formula & symmetry & case & functional & V/N [A^3/atom] & experiment \\
\hline
ZnHg$_{2}$SeTe$_{2}$ & Imm2 & pressure: 3 GPa & r²SCAN & 29.3 & - \\
CaLiAs & P4/nmm & - & mBEEF & 28.8 & - \\
RbMgBi & P4/nmm & -1.5% biaxial strain in the (110) plane & mBEEF & 35.6 & - \\
Sn$_{6}$Cu$_{3}$Ni$_{2}$Co & R$\bar{3}$ & - & MACE-MPA-0 (machine-learned potential) & 18.3 & - \\
TiS$_{2}$ & Pa$\bar{3}$ & - & HSE & 17.7 & TiS2 (C2/m): volume 39.12 Å³/atom (diffraction) \\
Mo$_{2}$CrV$_{2}$ & I4mm & - & BEEF-vdW & 14.0 & - \\
Co$_{4}$Y$_{4}$SiGe$_{3}$ & I4mm & - & r²SCAN & 17.9 & - \\
SnPb$_{3}$S$_{4}$ & R$\bar{3}$m & ε$_{biax}$ = +2.4% in the (0001) plane & GGA-PBEsol & 25.7 & - \\
CdPbF6 & R-3 & +1.5% biaxial strain in the (0001) plane & r²SCAN & 15.9 & - \\
Ca$_{2}$AsH & P$\bar{3}$m1 & - & HSE & 25.7 & - \\
YLuV2O8 & I-4 & - & PET-OMat-S (machine-learned potential) & 11.9 & - \\
B$_{2}$AsN & P$\bar{4}$m2 & pressure: 8 GPa & SG4 & 9.0 & - \\
LiInS2 & P-4m2 & - & GGA-PBEsol & 22.3 & LiInS2 (Pna21): volume 22.43 Å³/atom (diffraction) \\
Sb$_{4}$Se$_{3}$ & R$\bar{3}$m & - & r2SCAN+D4 & 28.6 & - \\
LuAlSn & P-6m2 & - & GGA-PBEsol & 21.7 & - \\
t-ZrO$_{2}$ & - & +3% strain applied along the [100] axis & PET-MAD-S 1.6+D3(BJ) (machine-learned potential) & 11.3 & unstrained ZrO2 (P42/nmc): volume 11.13 Å³/atom (diffraction) \\
trigonal BaSi$_{2}$ & P$\bar{3}$m1 & +2.4% strain applied along the [0001] axis & HSE & 25.8 & unstrained BaSi2 (P-3m1): volume 25.20 Å³/atom (diffraction) \\
In3GaAsPSb2 & Cm & -1% biaxial strain in the (001) plane & GGA-PBEsol & 28.7 & - \\
Ti2Ir2BiSb & P-4m2 & - & B3PW91 & 19.8 & - \\
AuY & Cmcm & - & DFT-LDA & 22.4 & AuY (Pm-3m): volume 22.54 Å³/atom (diffraction) \\
InBaSi$_{2}$Ge & Imm2 & - & HSEsol & 23.6 & - \\
InMg & P4/mmm & - & MACE-MPA-0 (machine-learned potential) & 23.5 & volume 23.03 Å³/atom (diffraction) \\
Sc$_{2}$AsTe & R$\bar{3}$m & - & HSE & 22.7 & - \\
VZrBr$_{6}$ & P$\bar{3}$1m & - & r2SCAN+D3(BJ)-ATM & 30.5 & - \\